Relaxed structures from a DFT study of Ir on In's site in ZnInGaO4 (R3m); ordered model, neutral

They can include metastable forms, forms that only their symmetry keeps from distorting, and reference structures, such as a clean host or a free molecule. Many lattices were held, and may come from another functional.

A supercell with the defect (9 Ga, 8 In, 1 Ir, 36 O and 9 Zn atoms), relaxed in r2SCAN:
63
Lattice="-4.9757 -8.6182 0 -9.9514 0 0 3.3171 -3.8303 -8.603" pbc="T T T"
Zn -11.607 -12.446 -8.601
O -1.671 -10.511 -8.062
O -0.006 -7.656 -8.052
O -4.963 -4.809 -8.062
O -1.659 -4.795 -8.052
O 1.647 -4.793 -8.053
O -8.298 -10.535 -8.044
O -4.957 -10.528 -8.048
O -3.324 -7.664 -8.027
O -6.62 -7.645 -8.047
O -6.632 -3.83 -6.184
Ga -11.613 -10.549 -6.073
Ga -8.296 -10.536 -6.072
Ga -4.969 -10.533 -6.072
O -9.965 -9.58 -6.072
O -6.633 -9.576 -6.11
Ga -9.956 -7.659 -6.078
Ga -6.63 -7.656 -6.072
Ga -3.317 -7.661 -6.064
O -8.295 -6.694 -6.072
O -1.661 -6.705 -6.09
Ga -8.278 -4.779 -6.072
Ga -4.99 -4.784 -6.073
Ga -1.659 -4.794 -6.078
O -3.327 -3.841 -6.072
O 0.007 -3.838 -6.072
O -3.306 -9.581 -6.049
O -4.974 -6.692 -6.048
O -9.954 -7.659 -4.121
O -6.637 -7.671 -4.117
O -3.314 -7.659 -4.113
O -1.658 -4.792 -4.121
O -8.211 -4.74 -4.091
O -5.057 -4.737 -4.091
O -6.631 -2.012 -4.092
O -3.309 -1.91 -4.122
O -0.011 -1.912 -4.118
In -13.262 -9.589 -3.057
In -9.958 -9.588 -3.059
In -8.289 -6.692 -3.055
In -4.983 -6.691 -3.056
In -9.941 -3.833 -3.056
Ir -6.634 -3.83 -3.052
In -3.33 -3.831 -3.058
In -6.633 -9.575 -3.033
In -11.609 -6.703 -3.037
O -11.607 -8.623 -1.992
O -8.299 -8.616 -1.986
O -4.971 -8.616 -1.979
O -9.948 -5.744 -1.98
O -6.637 -5.668 -2.031
O -3.319 -5.742 -1.991
O -8.227 -2.915 -2.032
O -5.043 -2.913 -2.027
O -1.659 -2.879 -1.986
Zn -6.632 -5.719 -0.051
Zn -8.269 -2.882 -0.052
Zn -11.611 -8.622 -0.019
Zn -8.292 -8.616 -0.013
Zn -9.946 -5.741 -0.001
Zn -3.322 -5.742 -0.018
Zn -4.998 -2.885 -0.039
Zn -1.657 -2.871 -0.012

A supercell with the defect (25 Ga, 24 In, 1 Ir, 100 O and 25 Zn atoms), relaxed in r2SCAN:
175
Lattice="-8.2929 -4.7879 8.603 0 9.5758 8.603 -8.2929 4.7879 -8.603" pbc="T T T"
O -8.293 4.788 -6.174
Ga -9.935 3.84 -6.066
Ga -6.651 3.84 -6.066
Ga -8.293 6.684 -6.066
O -9.867 3.879 -4.087
O -6.719 3.879 -4.087
O -8.293 6.606 -4.087
In -9.944 1.93 -3.054
In -6.642 1.93 -3.054
In -11.593 4.787 -3.054
In -4.993 4.787 -3.054
In -9.942 7.646 -3.055
In -6.643 7.646 -3.055
In -13.267 1.916 -3.047
In -3.318 1.916 -3.047
Ir -8.293 4.788 -3.049
In -8.293 10.532 -3.047
O -11.61 2.872 -1.987
O -4.975 2.872 -1.987
O -8.293 2.954 -2.028
O -9.881 5.705 -2.029
O -6.705 5.705 -2.029
O -8.293 8.618 -1.987
Zn -9.951 0.005 -0.009
Zn -6.635 0.005 -0.009
Zn 0 0 0.002
Zn -11.609 2.873 -0.012
Zn -8.293 2.9 -0.046
Zn -4.976 2.873 -0.012
Zn -9.928 5.732 -0.046
Zn -6.658 5.732 -0.046
Zn -3.322 5.743 -0.009
Zn -8.293 8.618 -0.012
Zn -4.98 8.615 -0.009
O -9.938 1.926 0.544
O -6.647 1.926 0.544
O -11.595 4.794 0.544
O -4.991 4.794 0.544
O -9.949 7.644 0.544
O -6.637 7.644 0.544
O -13.272 1.913 0.564
O -3.314 1.913 0.564
O -8.293 4.788 0.571
O -8.293 10.537 0.564
Ga -11.614 -0.956 2.529
Ga -8.293 -0.955 2.527
Ga -4.972 -0.956 2.529
O -13.282 -0.007 2.54
O -9.954 0.004 2.508
O -6.632 0.004 2.508
O -3.304 -0.007 2.54
Ga -13.271 1.914 2.534
Ga -9.948 1.919 2.522
Ga -6.637 1.919 2.522
Ga -3.314 1.914 2.534
O -14.94 2.865 2.54
O -11.609 2.873 2.5
O -8.293 2.874 2.524
O -4.977 2.873 2.5
O -1.646 2.865 2.54
Ga -14.928 4.784 2.529
Ga -11.605 4.789 2.522
Ga -8.293 4.788 2.535
Ga -4.98 4.789 2.522
Ga -1.658 4.784 2.529
O -13.266 5.741 2.508
O -9.95 5.745 2.524
O -6.635 5.745 2.524
O -3.319 5.741 2.508
Ga -13.266 7.66 2.527
Ga -9.95 7.656 2.522
Ga -6.636 7.656 2.522
Ga -3.319 7.66 2.527
O -11.605 8.618 2.508
O -8.293 8.617 2.5
O -4.98 8.618 2.508
Ga -11.607 10.536 2.529
Ga -8.293 10.537 2.534
Ga -4.979 10.536 2.529
O -9.951 11.506 2.54
O -6.635 11.506 2.54
O -11.616 -0.958 4.482
O -8.293 -0.955 4.481
O -4.969 -0.958 4.482
O -13.26 1.92 4.483
O -9.955 1.914 4.482
O -6.631 1.914 4.482
O -3.325 1.92 4.483
O -14.931 4.783 4.481
O -11.612 4.786 4.482
O -8.293 4.788 4.489
O -4.973 4.786 4.482
O -1.655 4.783 4.481
O -13.266 7.659 4.481
O -9.95 7.664 4.483
O -6.635 7.664 4.483
O -3.319 7.659 4.481
O -11.607 10.539 4.482
O -8.293 10.524 4.483
O -4.978 10.539 4.482
In -8.293 -2.873 5.556
In -9.956 0.002 5.556
In -6.629 0.002 5.556
In -11.61 2.872 5.561
In -8.293 2.871 5.555
In -4.975 2.872 5.561
In -13.27 5.74 5.556
In -9.953 5.746 5.555
In -6.633 5.746 5.555
In -3.316 5.74 5.556
In -14.927 8.618 5.556
In -11.606 8.621 5.556
In -8.293 8.619 5.561
In -4.98 8.622 5.556
In -1.659 8.618 5.556
O -9.953 -1.914 6.616
O -6.633 -1.914 6.616
O -11.623 0.954 6.62
O -8.293 0.955 6.621
O -4.963 0.954 6.62
O -13.278 3.821 6.62
O -9.952 3.83 6.62
O -6.634 3.83 6.62
O -3.308 3.821 6.62
O -14.927 6.701 6.616
O -11.612 6.704 6.621
O -8.293 6.704 6.62
O -4.973 6.704 6.621
O -1.659 6.701 6.616
O -13.267 9.576 6.616
O -9.948 9.589 6.62
O -6.638 9.589 6.62
O -3.319 9.576 6.616
Zn -9.949 -1.918 8.588
Zn -6.636 -1.918 8.588
Zn -8.293 0.953 8.596
Zn -4.971 0.955 8.594
Zn -9.952 3.83 8.593
Zn -6.634 3.83 8.593
Zn -3.313 3.828 8.594
Zn -14.928 6.706 8.588
Zn -11.614 6.706 8.596
Zn -8.293 6.703 8.593
Zn -4.971 6.706 8.596
Zn -1.657 6.707 8.588
Zn -13.272 9.575 8.588
Zn -3.314 9.575 8.588
O -8.293 -2.861 9.156
O -9.955 -0.006 9.162
O -6.63 -0.006 9.162
O -11.611 2.872 9.159
O -8.293 2.87 9.158
O -4.975 2.872 9.159
O -13.276 5.745 9.162
O -9.953 5.747 9.158
O -6.632 5.747 9.158
O -3.309 5.745 9.162
O -14.917 8.612 9.156
O -11.614 8.625 9.162
O -8.293 8.619 9.159
O -4.972 8.625 9.162
O -1.669 8.612 9.156
O -8.293 0.957 11.112
Ga -8.293 2.872 11.13
O -9.952 3.83 11.114
O -6.633 3.83 11.114
Ga -9.952 5.746 11.13
Ga -6.634 5.746 11.13
O -11.611 6.704 11.112
O -8.293 6.704 11.114
O -4.975 6.704 11.112
O -8.293 2.872 13.085
O -9.952 5.746 13.085
O -6.634 5.746 13.085
O -8.293 4.788 15.226

A supercell with the defect (9 Ga, 8 In, 1 Ir, 36 O and 9 Zn atoms), relaxed in HSE06:
63
Lattice="-4.9688 -8.6062 0 -9.9376 0 0 3.3125 -3.825 -8.6122" pbc="T T T"
O -1.668 -10.497 -8.064
O -0.006 -7.645 -8.053
O -4.957 -4.8 -8.064
O -1.656 -4.788 -8.053
O 1.646 -4.786 -8.054
O -8.286 -10.52 -8.045
O -4.952 -10.513 -8.049
O -3.319 -7.652 -8.027
O -6.612 -7.636 -8.049
O -6.623 -3.825 -6.18
Ga -11.597 -10.535 -6.075
Ga -8.285 -10.521 -6.075
Ga -4.962 -10.519 -6.075
O -9.952 -9.567 -6.073
O -6.624 -9.563 -6.105
O -3.301 -9.569 -6.051
Ga -3.313 -7.65 -6.068
Ga -9.943 -7.648 -6.081
Ga -6.622 -7.645 -6.075
O -8.284 -6.685 -6.072
O -4.968 -6.682 -6.051
O -1.658 -6.696 -6.087
Ga -8.266 -4.772 -6.073
Ga -4.984 -4.777 -6.075
Ga -1.657 -4.788 -6.081
O -3.323 -3.836 -6.073
O 0.007 -3.833 -6.072
O -6.628 -7.658 -4.119
O -9.938 -7.649 -4.123
O -3.311 -7.649 -4.116
O -1.655 -4.783 -4.123
O -8.197 -4.732 -4.092
O -5.052 -4.729 -4.092
O -6.622 -2.011 -4.093
O -3.306 -1.909 -4.123
O -0.009 -1.911 -4.119
In -13.242 -9.577 -3.065
In -9.944 -9.576 -3.067
In -11.592 -6.694 -3.05
In -8.276 -6.681 -3.064
In -4.977 -6.68 -3.065
In -9.924 -3.827 -3.065
Ir -6.624 -3.825 -3.06
In -3.326 -3.825 -3.067
In -6.623 -9.562 -3.044
O -11.59 -8.61 -2.007
O -8.286 -8.603 -2.001
O -4.963 -8.603 -1.996
O -9.933 -5.736 -1.998
O -6.627 -5.657 -2.045
O -3.313 -5.734 -2.007
O -8.212 -2.912 -2.045
O -5.038 -2.91 -2.041
O -1.656 -2.875 -2.001
Zn -6.623 -5.712 -0.056
Zn -8.259 -2.878 -0.056
Zn -11.595 -8.61 -0.024
Zn -8.28 -8.605 -0.019
Zn -4.966 -8.603 -0.005
Zn -9.933 -5.733 -0.009
Zn -3.317 -5.735 -0.024
Zn -4.991 -2.88 -0.045
Zn -1.655 -2.866 -0.019

A supercell with the defect (9 Ga, 8 In, 1 Ir, 36 O and 9 Zn atoms), relaxed in PBEsol:
63
Lattice="-4.9748 -8.6167 0 -9.9497 0 0 3.3166 -3.8296 -8.5971" pbc="T T T"
Zn -11.605 -12.443 -8.595
Zn -6.627 -9.569 -8.594
O -1.673 -10.506 -8.061
O -0.007 -7.654 -8.051
O -4.961 -4.811 -8.061
O -1.658 -4.795 -8.052
O -8.298 -10.534 -8.039
O -4.951 -10.525 -8.045
O -3.325 -7.663 -8.023
O -6.617 -7.639 -8.045
O 1.646 -4.792 -8.049
O -6.63 -3.83 -6.191
Ga -11.611 -10.548 -6.068
Ga -8.294 -10.534 -6.067
Ga -4.966 -10.531 -6.068
O -9.966 -9.578 -6.065
O -6.631 -9.573 -6.116
Ga -9.956 -7.656 -6.075
Ga -6.628 -7.653 -6.067
Ga -3.315 -7.659 -6.061
O -8.294 -6.691 -6.064
O -1.661 -6.704 -6.091
Ga -8.274 -4.778 -6.065
Ga -4.99 -4.783 -6.068
Ga -1.658 -4.795 -6.076
O -3.328 -3.843 -6.065
O 0.008 -3.839 -6.065
O -3.302 -9.58 -6.036
O -4.972 -6.688 -6.035
O -9.954 -7.655 -4.117
O -6.637 -7.673 -4.113
O -3.311 -7.656 -4.109
O -1.657 -4.793 -4.117
O -8.19 -4.728 -4.076
O -5.075 -4.724 -4.078
O -6.629 -2.033 -4.079
O -3.304 -1.908 -4.119
O -0.014 -1.911 -4.114
In -13.26 -9.587 -3.057
In -9.956 -9.585 -3.058
In -8.289 -6.692 -3.052
In -4.982 -6.691 -3.056
In -9.94 -3.833 -3.053
Ir -6.632 -3.83 -3.052
In -3.328 -3.83 -3.057
In -6.631 -9.573 -3.027
In -11.607 -6.702 -3.03
O -11.606 -8.622 -1.99
O -8.297 -8.615 -1.983
O -4.97 -8.614 -1.977
O -9.948 -5.744 -1.974
O -3.318 -5.742 -1.989
O -6.636 -5.645 -2.04
O -8.206 -2.926 -2.041
O -5.063 -2.924 -2.037
O -1.659 -2.879 -1.983
Zn -6.63 -5.716 -0.06
Zn -8.266 -2.882 -0.061
Zn -11.609 -8.62 -0.02
Zn -8.29 -8.614 -0.013
Zn -3.322 -5.742 -0.02
Zn -5 -2.885 -0.045
Zn -1.657 -2.869 -0.013
